| Compound | Space group | Case | Functional | Result | experiment |
|---|---|---|---|---|---|
| La3Sc | Imm2 | +2.4% uniaxial strain along [010] | DFT-LDA | theoretical bandgap energy 0.00 eV | - |
| rocksalt cadmium sulphide | Fm-3m | - | SevenNet-l3i5+D3(BJ) (machine-learned potential) | average volume per atom 20.0 Å^3/atom | CdS (F-43m): volume = 24.81 Å³/atom (diffraction) |